Compound & Space group & System & Theory & Remark & Highest phonon wavenumber at q = 0 (without LO–TO splitting) [cm-1] & measured \\
\hline
NaPtO6I & P312 & - & MACE-MPA-0 (machine-learned potential) & without LO-TO splitting & 587 & - \\
AlNaSe2 & C2/c & - & HSE06 & without LO-TO splitting & 428 & - \\
OsRbF6 & R-3m & - & HSE06 & without LO-TO splitting & 695 & - \\
Sc4GeO8 & C2/m & - & r2SCAN & without LO-TO splitting & 718 & - \\
Ni2RhLu3 & P4/mmm & - & HSE12s & without LO-TO splitting & 146 & - \\
GaInO3 & Cmc2_1 & -1.5% uniaxial strain parallel to [100] & r2SCAN+D3(BJ) & without LO-TO splitting & 733 & - \\
Si2CN4 & Aea2 & applied [001]–[100] shear of +0.75% & r2SCAN & without LO-TO splitting & 2336 & - \\
SrAgNiZn & R3m & - & PBEsol & without LO-TO splitting & 222 & - \\
BaMg5P4 & P-3m1 & +0.75% uniaxial strain along [1-100] & r2SCAN & without LO-TO splitting & 358 & - \\
LuH2Se2Cl & P2_1/m & - & PBEsol & without LO-TO splitting & 2269 & - \\
N & P63/mmc & at 1 GPa & rVV10 & without LO-TO splitting & 2418 & N2 (Pa-3) at ambient pressure: highest zone-centre phonon 2328 cm⁻¹ (Raman) \\
SnSe2 & I4/mcm & - & HSE06 & doubtful: differences from other cells or methods may come from unequal k-meshes, smearings or other settings; without LO-TO splitting & 275 & - \\
ZnHf & P4/nmm & - & SOGGA & without LO-TO splitting & 185 & - \\
Bi2Sc6SbS3 & C2/m & +0.8% uniaxial strain parallel to [010] & PBEsol & without LO-TO splitting & 314 & - \\
RhKTe2 & P-3m1 & - & PBEsol & without LO-TO splitting & 205 & - \\
Ga4InSb2As3 & R3m & - & r2SCAN & without LO-TO splitting & 255 & - \\
Pt3S8 & R-3 & - & PBEsol & without LO-TO splitting & 444 & - \\
Zn3MgS2Te2 & C2 & +1.6% uniaxial deformation along [100], cell otherwise fixed & HSE06 & without LO-TO splitting & 337 & - \\
Pb3Ge2SeTe4 & R3m & - & PET-OMAD-S (machine-learned potential) & without LO-TO splitting & 157 & - \\
MnPd2Pb & Fm-3m & on the lattice of MnPd2Sn & r2SCAN & without LO-TO splitting & 178 & - \\
TiGe2 & P6_222 & - & HSE06 & without LO-TO splitting & 283 & - \\
In2BP2Sb & P3m1 & - & PBEsol & without LO-TO splitting & 515 & - \\
BeO & F-43m & at 4 GPa & r2SCAN & without LO-TO splitting & 721 & BeO (bromellite, P63mc) at ambient pressure: highest zone-centre phonon 1097 cm⁻¹ (Raman) \\
CoSi & Immm & on the lattice of RuSi & HSE06 & doubtful: differences from other cells or methods may come from unequal k-meshes, smearings or other settings; without LO-TO splitting & 436 & unstrained CoSi (P213): highest zone-centre phonon 420 cm⁻¹ (single crystal, infrared reflectivity) \\